First-principles data

monoclinic Mn2Fe3Ni2(100) in #12, 14.8 Å film / HSE06 (remark: not the ground state) / net magnetic moment: 2.49 μB per atom
trigonal BaMnWO6(11-20) in #149, 7.6 Å film / HSE06 / net magnetic moment: 0.33 μB per atom
BaMnP in P4/nmm, (100) surface, 9.4 Å film / PBEsol / net magnetic moment: 0.57 μB per atom
double perovskite Sr2CeIrO6(010), 11.7 Å film / HISS / net magnetic moment: 0.10 μB per atom
monoclinic VPtSe4 in #12 / r2SCAN+D3(BJ) / net magnetic moment: 0.17 μB per atom
trigonal V2SnO6(11-20) in #162, 4.9 Å film / r²SCAN / net magnetic moment: 0.00 μB per atom
MnAu3, (0001) film, about 9 Å thick, with Pt for the outermost Au / r²SCAN / net magnetic moment: 1.16 μB per atom
rock-salt plutonium antimonide(001), 9.2 Å film / PBEsol / net magnetic moment: 2.52 μB per atom
Fe4CoNi3Pt4 in Imm2 / PBEsol / net magnetic moment: 1.41 μB per atom
Ga7FeN in I4mm / r²SCAN / net magnetic moment: 0.34 μB per atom
monoclinic BaPdMnGa in #8 / PBEsol / net magnetic moment: 0.80 μB per atom
Hf2CoNi6, (001) film, about 12 Å thick (on the ordered crystal's own axes), with Pt for the outermost Ni / WC / net magnetic moment: 0.16 μB per atom
tetragonal CoPt3 in #139 / BEEF-vdW / net magnetic moment: 0.72 μB per atom [expt.: Co0.25Pt0.75 (Pm-3m): saturation moment per atom 0.61 μB]
monoclinic MnRu2RhGa2 in #12 / HSE12s (remark: not the ground state) / net magnetic moment: 0.60 μB per atom
orthorhombic IrNi6Ag5 in #71 / r²SCAN / net magnetic moment: 0.36 μB per atom
rhombohedral Co2PtNi3 in #166 / PBEsol / net magnetic moment: 0.95 μB per atom